[PBE+D3(BJ)] Mo3ReS4Se4 [P3m1], -1% biaxial strain in the (0001) plane: mean density of states in a window of roughly ±0.4 eV centred on E_F = 0.248 states/eV per atom, strain energy E_s = 2.557 meV atom⁻¹, average in-plane normal stress (+ tensile, − compressive) = -2.176 GPa
[SevenNet-0 (machine-learned potential)] BiRuO3 [R3c] (remark: doubtful: it relaxed to a cell whose proportions differ from the given one's by over 8%): stiffness matrix element C44 = 35.06 GPa, isotropic Poisson ratio (VRH) = 0.393, longitudinal sound velocity v_l (polycrystalline) = 4.076 km s⁻¹, transverse elastic wave velocity in the polycrystal = 1.708 km s⁻¹, elastic-constant Debye temperature T_D = 244.1 K
[LDA] chalcopyrite copper indium selenide [I-42d, tetragonal], at 2 GPa: atomic volume = 23.0 Å³/atom; vs measured: CuInSe2 (I-42d) at ambient pressure: volume = 24.30 Å³/atom (293 K, diffraction)
[PBE] CdZnO2 [Cm], -3% biaxial strain in the (001) plane: atomic volume = 14.2 Å³/atom
[r2SCAN] magnesium zinc oxide MgZnO2 [P3m1, trigonal], ε_biax = +2% in the (0001) plane: computed lowest direct band-gap energy E_dir = 2.311 eV; vs measured: MgZnO2 (alloy, P63mc): band gap = 4.5 eV (film)
[LAK] hafnium zirconium carbide HfZrC2 [R-3m, rhombohedral]: mean density of states in a window of roughly ±0.4 eV centred on E_F = 0.125 states/eV per atom
[PBE] MnFeNi6 [Fm-3m], -2.25% biaxial strain in the (001) plane, other dimensions held: mean density of states in a window of roughly ±0.2 eV centred on E_F = 0.780 states/eV per atom, degree of spin polarisation around E_F = -25.93 %, maximum local spin moment = 2.982 Bohr magnetons
[MACE-MPA-0 (machine-learned potential)] O8SiTiZr2 [C2/m, monoclinic]: bulk modulus = 212 GPa
[LDA+U] rutile manganous fluoride [P42/mnm, tetragonal] (remark: not the ground state): net spin moment = 1.67 μ_B/atom
[PBEsol] zirconium orthogermanate (ZrGeO4) [P-4m2, tetragonal]: electron effective mass = 0.24 m_0
[SevenNet-0 (machine-learned potential)] cesium barium vanadium oxide Cs2BaV4O12 [P4/mmm, tetragonal]: bulk modulus = 38 GPa
[LDA] titanium vanadium molybdenum nitride Ti4V3MoN4 [Pmm2, orthorhombic], ε_biax = -1.5% in the (010) plane: mean density of states in a window of roughly ±0.4 eV centred on E_F = 0.645 states/eV per atom
[MACE-MPA-0 (machine-learned potential)] vanadium(III) borate (VBO3) [R-3c, rhombohedral], cell parameters taken from AlBO3: stiffness matrix element C44 = 92.69 GPa, isotropic Poisson ratio (VRH) = 0.378, longitudinal sound velocity v_l (polycrystalline) = 10.23 km s⁻¹, transverse elastic wave velocity in the polycrystal = 4.538 km s⁻¹, elastic-constant Debye temperature T_D = 754.6 K
[GFN1-xTB (tight binding)] tin germanide Sn3Ge5 [P-43m, cubic]: atomic volume = 27.1 Å³/atom
[r2SCAN] O4PbSi [P21, monoclinic]: electron effective mass = 0.67 m_0
[MACE-MPA-0 (machine-learned potential)] niobium vanadium oxide NbV3O8 [P2/m, monoclinic]: modulus of rigidity (Hill average) = 72.69 GPa, Young's modulus (Voigt–Reuss–Hill average) = 189.9 GPa